First-principles data

Compound & Symmetry & experiment & Functional & Result \\
\hline
marshite (CuI) & - & cohesive energy 124.6 kcal/mol, or 2.702 eV per atom (298 K), formation enthalpy -67.8 kJ/mol (298.15 K) & the RPA on formation and cohesion (on r²SCAN's orbitals) & cohesive energy E_coh from ACFDT-RPA 2.54 eV/atom; RPA formation energy -0.325 eV/atom \\
hafnium niobium hydride (HfNb₂H₄) & I4₁/a & - & the RPA on formation and cohesion (on r²SCAN's orbitals) & cohesive energy E_coh from ACFDT-RPA 4.46 eV/atom; RPA formation energy -0.24 eV/atom \\
lead bismuth telluride (PbBi₄Te₇) & P3̄m1 & formation enthalpy -223 kJ/mol, or -0.193 eV/atom & the RPA on formation and cohesion (on r²SCAN's orbitals) & cohesive energy E_coh from ACFDT-RPA 2.66 eV/atom; RPA formation energy -0.276 eV/atom \\
zinc tungsten nitride (Zn₃WN₄) & Pmn2₁ & - & the RPA on formation and cohesion (on r²SCAN's orbitals) & cohesive energy E_coh from ACFDT-RPA 4.16 eV/atom; RPA formation energy -0.31 eV/atom \\
rutile GeO2 & P42/mnm & cohesive energy 340.9 kcal/mol, or 4.928 eV per atom (rutile), formation enthalpy -2.004 eV/atom (298.15 K) & the RPA on formation and cohesion (on r²SCAN's orbitals) & cohesive energy E_coh from ACFDT-RPA 4.81 eV/atom; RPA formation energy -1.88 eV/atom \\
Ti-Pt compound TiPt₂ & Immm & - & the RPA on formation and cohesion (on r²SCAN's orbitals) & cohesive energy E_coh from ACFDT-RPA 6.16 eV/atom \\
calcium gallium tin nitride (CaGa₂SnN₄) & I4̄2m & - & the RPA on formation and cohesion (on r²SCAN's orbitals) & cohesive energy E_coh from ACFDT-RPA 4.10 eV/atom \\
Y-Hg-In compound YHgIn & P6₃mc & - & the RPA on formation and cohesion (on r²SCAN's orbitals) & cohesive energy E_coh from ACFDT-RPA 2.98 eV/atom; RPA formation energy -0.603 eV/atom \\
Mg₄Te₃Se & Pm3̄m & - & the RPA on formation and cohesion (on r²SCAN's orbitals) & cohesive energy E_coh from ACFDT-RPA 2.94 eV/atom; RPA formation energy -1.13 eV/atom \\
LiB₆C & Amm2 & - & the RPA on formation and cohesion (on r²SCAN's orbitals) & cohesive energy E_coh from ACFDT-RPA 5.54 eV/atom; RPA formation energy -0.28 eV/atom \\
Li₈Sb₂Te & Immm & - & the RPA on formation and cohesion (on r²SCAN's orbitals) & cohesive energy E_coh from ACFDT-RPA 2.59 eV/atom; RPA formation energy -0.85 eV/atom \\
high-temperature BaSiO₃ & - & formation enthalpy -388.7 kcal/mol (298 K) & the RPA on formation and cohesion (on r²SCAN's orbitals) & cohesive energy E_coh from ACFDT-RPA 5.99 eV/atom; RPA formation energy -3.27 eV/atom \\